DFT results

Task: estimate the GGA-PBEsol result for a (110)-oriented slab of LaAu (about 10 Å thick).
Answer: a 3.715 Å, length of lattice vector b 5.254 Å, average nearest-neighbor distance 3.053 Å and height difference Δz between the highest and lowest atoms 8.068 Å

Q: What does GGA-PBEsol give for MnCoO2 in P-3m1?
A: The a is 2.769 Å, the lattice parameter c is 5.245 Å, the volumetric mass density is 6.956 g cm⁻³, the average nearest-neighbor distance is 2.022 Å and the mean nearest-neighbour (NN) distance of oxygen for a coordination number of 6 is 2.071 Å.

Task: estimate the LDA result for rutile GeO2 in P4_2/mnm.
Answer: a 4.385 Å and lattice parameter c 2.869 Å
Measurements on GeO2 (P42/mnm) find a = 4.4, c = 2.9 Å (tetragonal).

Task: estimate the GGA-PBEsol result for KYO2 in R-3m.
Answer: a 3.437 Å, lattice parameter c 18.46 Å, volumetric mass density 4.219 g cm⁻³, average nearest-neighbor distance 2.411 Å and mean nearest-neighbour (NN) distance of oxygen for a coordination number of 3 2.292 Å
As measured, it has a = 3.47, c = 18.6 Å (α-NaFeO2 type).

Task: estimate the GGA-PBEsol result for V2Al5 in P4/mbm.
Answer: a 8.970 Å, lattice parameter c 2.701 Å, volumetric mass density 3.619 g cm⁻³, average nearest-neighbor distance 2.668 Å and minimum nearest-neighbour distance 2.647 Å

Q: What does GGA-PBE give for HfTiO4 in P2/c?
A: The a is 5.506 Å, the length of lattice vector b is 5.519 Å, the lattice parameter c is 5.813 Å, the volumetric mass density is 6.183 g cm⁻³, the average nearest-neighbor distance is 1.961 Å and the angle β between the conventional lattice vectors a and c is 118.0 °.
Experiment gives HfTiO4 (Pbcn) a density of 7.21 g/cm³.

Task: estimate the GGA-PBEsol result for Ca2NH in P-3m1.
Answer: a 3.470 Å, lattice parameter c 6.085 Å, volumetric mass density 2.490 g cm⁻³, average nearest-neighbor distance 2.449 Å and minimum nearest-neighbour distance 2.374 Å

Q: What does GGA-PBE give for substitutional vanadium on the silicon site (site 3 of 4) in Sn3Si5Ge8 in Pmm2 (1 in 10)?
A: The a is 4.112 Å, the length of lattice vector b is 8.179 Å, the lattice parameter c is 11.84 Å, the ⟨d⟩ from the doped site to its 4 NNs is 2.476 Å and the change in average atomic volume is 0.432 %.

Task: estimate the PBE+D3(BJ) result for Ge substituting for Sb in BiSbSeTe2 in R3m (1 in 7).
Answer: a 4.217 Å, lattice parameter c 29.49 Å, ⟨d⟩ from the doped site to its 6 NNs 2.987 Å and change in average atomic volume -0.846 %

Task: estimate the GGA-PBEsol result for the N_{O} defect (next to 1 Ru) in KLaRuO4 in I4mm (under +3% of biaxial strain in the (001) plane, 5% N).
Answer: a 3.970 Å, lattice parameter c 12.29 Å, average distance from the dopant site to its nearest neighbor 1.734 Å and change in average atomic volume 0.169 %

Task: estimate the GGA-PBE result for skutterudite CoAs3 in Im-3.
Answer: a 8.267 Å
In experiments on it, a = 8.18 Å (cubic).

Task: estimate the GGA-PBE result for 1H-CaAlSi.
Answer: a 4.213 Å, lattice parameter c 4.377 Å, volumetric mass density 2.348 g cm⁻³, average nearest-neighbor distance 2.713 Å and minimum nearest-neighbour distance 2.433 Å
Experimentally, it has a = 4.196, c = 4.414 Å (hexagonal 1H, flat AlSi planes, single crystal, synchrotron x-ray and neutron diffraction).

Task: estimate the GGA-PBEsol result for the S_{Sb} defect (site 3 of 3) in Al4AsSb3 in R3m (under +3% of biaxial strain in the (0001) plane ({111} on the underlying cubic axes), 1 in 12).
Answer: a 4.399 Å, lattice parameter c 40.53 Å, ⟨d⟩ from the doped site to its 4 NNs 2.543 Å and change in average atomic volume -1.530 %

Q: What does r²SCAN give for CsOs2O6 in C2?
A: The a is 10.15 Å, the length of lattice vector b is 10.15 Å and the lattice parameter c is 10.14 Å.

Task: estimate the GGA-PBEsol result for In2GaAs3 in Imm2.
Answer: a 4.202 Å, length of lattice vector b 12.61 Å, lattice parameter c 5.953 Å, volumetric mass density 5.516 g cm⁻³, average nearest-neighbor distance 2.521 Å and minimum nearest-neighbour distance 2.463 Å

Q: What does GGA-PBE give for trigonal Ti2C in R-3m?
A: The a is 3.084 Å, the lattice parameter c is 14.46 Å, the volumetric mass density is 4.506 g cm⁻³, the average nearest-neighbor distance is 2.115 Å and the minimum nearest-neighbour distance is 2.115 Å.

Task: estimate the GGA-PBE result for RbRu2Ge2 in Fddd.
Answer: a 6.778 Å, length of lattice vector b 10.63 Å, lattice parameter c 12.37 Å, volumetric mass density 6.451 g cm⁻³, average nearest-neighbor distance 2.616 Å and minimum nearest-neighbour distance 2.416 Å

Q: What does r²SCAN give for BiSi15 in P1 (middle pair)?
A: The a is 9.175 Å, the length of lattice vector b is 9.202 Å, the lattice parameter c is 10.21 Å and the shortest Bi–Bi distance is 3.550 Å.

Q: What does r²SCAN give for AlB2-type TaB2?
A: The a is 3.090 Å and the lattice parameter c is 3.316 Å.
In experiments on it, a = 3.078, c = 3.265 Å (AlB2 type).

Q: What does GGA-PBE give for alpha-LiAlO2?
A: The a is 2.825 Å and the lattice parameter c is 14.34 Å.
Experiment gives LiAlO2 (R-3m) a = 2.799, c = 14.18 Å (α).

Q: What does GGA-PBE give for the Ba_{Sr} defect in SrCeO3 in P3m1 (1 in 6)?
A: The a is 3.877 Å, the lattice parameter c is 6.135 Å, the ⟨d⟩ from the doped site to its 7 NNs is 2.761 Å and the change in average atomic volume is 1.906 %.

Q: What does GGA-PBE give for Au substituting for Pd in Co2PtPdSi2 in P-4m2 (1 in 4)?
A: The a is 3.914 Å, the lattice parameter c is 5.471 Å, the ⟨d⟩ from the doped site to its 10 NNs is 2.671 Å and the change in average atomic volume is 0.774 %.

Q: What does GGA-PBEsol give for In3GaN4 in R3m?
A: The a is 3.439 Å and the lattice parameter c is 33.87 Å.

Task: estimate the r²SCAN result for the Cd_{Al} defect in LiAlSi in P4/nmm (12.5% Cd).
Answer: a 4.002 Å, lattice parameter c 6.749 Å, ⟨d⟩ from the doped site to its 12 NNs 2.877 Å and change in average atomic volume 1.370 %